First-principles data

- LiAuSb [F-43m]: r2SCAN net moment 0.00 μB/atom
- Ca3Dy3(BO3)5 [P6_3mc]: PBEsol (remark: 4f moments left out) net moment 0.00 μB/atom
- Ba2CaI6 [Immm]: r²SCAN+rVV10 volume 44.0 Å³/atom
- KSb5S8 [Pc]: HSE06 computed band gap 2.20 eV; vs experiment: optical gap = 1.82 eV (crystalline)
- SrOs2P2 [I4/mmm]: r2SCAN energy of formation -0.75 eV/atom
- LaAlTeO6 [P312]: r2SCAN density 5.54 g/cm³, energy above competing phases -26 meV/atom, cohesive energy 5.57 eV/atom
- Be2ZnP2 [P-3m1]: PBEsol resistivity at 300 K of a square wire 8 nm wide 69.0 μΩ cm
- AgI (silver iodide) [Fm-3m], temperature: 300, carriers: holes, doping: 19: AMSET in r²SCAN with spin-orbit coupling mobility of holes at 300 K by AMSET 23 cm²/(V s), Seebeck coefficient with 10¹⁹ holes per cm³ at 300 K by AMSET 308 μV/K, peak power factor with holes at 300 K by AMSET 26.9 μW/(cm K²)
- KSrSbO3 [R3m]: r²SCAN+rVV10 energy of formation -2.12 eV/atom
- PbTe (lead telluride) [R-3m]: r2SCAN volume 39.3 Å³/atom; vs experiment: PbTe (Fm-3m): volume = 33.73 Å³/atom (diffraction)
- ScNbB4 [P6/mmm]: r2SCAN phonon-limited resistivity at 300 K 9.3 μΩ cm
- Cs2AuScI6 [Fm-3m]: r²SCAN+rVV10 computed band gap 1.43 eV
- RbTaOCl4 [C2]: r²SCAN+rVV10 largest coupling of a longitudinal thickness vibration 43.6 %, largest longitudinal piezoelectric strain coefficient 30.2 pC/N, largest longitudinal piezoelectric stress coefficient 2.39 C/m², largest transverse coefficient e31,f of a clamped film 0.67 C/m², largest longitudinal piezoelectric voltage coefficient 194.2 mV m/N, largest harvesting figure e31,f²/ε 6.0 GPa
- SrPtP [P6_3/mmc]: PBEsol phonon-limited resistivity at 300 K 35.0 μΩ cm
- delafossite copper scandium oxide [R-3m], temperature: 300: Boltzmann equation in PET-MAD, on a structure that the potential relaxed and DFT didn't share of the lattice thermal conductivity that is tunnelling between modes at 300 K by the Boltzmann equation in a learned potential 1 %, share of the heat-carrying phonons' scattering that is by four-phonon collisions at 300 K by the Boltzmann equation in a learned potential 12 %, free path beyond which half of the heat is carried at 300 K by the Boltzmann equation in a learned potential 90.1 nm
- Ir2ZnAl [P4/mmm]: PBEsol net moment 0.00 μB/atom
- KMo3Se3 [P6_3/m]: r²SCAN+rVV10 volume 22.6 Å³/atom
- LiMgAlO3 [C2/m]: HSE06 volume 8.4 Å³/atom
- LaIr3Al2 [P6/mmm]: PBE volume 17.8 Å³/atom
- Th2(CN2)N2 [Cmce]: r2SCAN density 8.61 g/cm³, energy above competing phases -230 meV/atom, cohesive energy 6.98 eV/atom
- In3GaSn [P2_1/m], wavelength: 633, thickness: 10: r2SCAN yellowness b* 0.00, chroma C* 1, share of sunlight that a flat surface absorbs 13 %, transmittance of daylight through a film 10 nm thick 14 %, width of the hyperbolic range of photon energy 0.00 eV, contrast of the reflectance between polarisations at 633 nm 3 points
- NaTaMoO6 [Cm]: r²SCAN+rVV10 net moment 0.00 μB/atom
- NaCa3N [P3m1]: r2SCAN phonon-limited resistivity at 300 K 9.2 μΩ cm
- Li2MgSi [F-43m]: r2SCAN volume 16.1 Å³/atom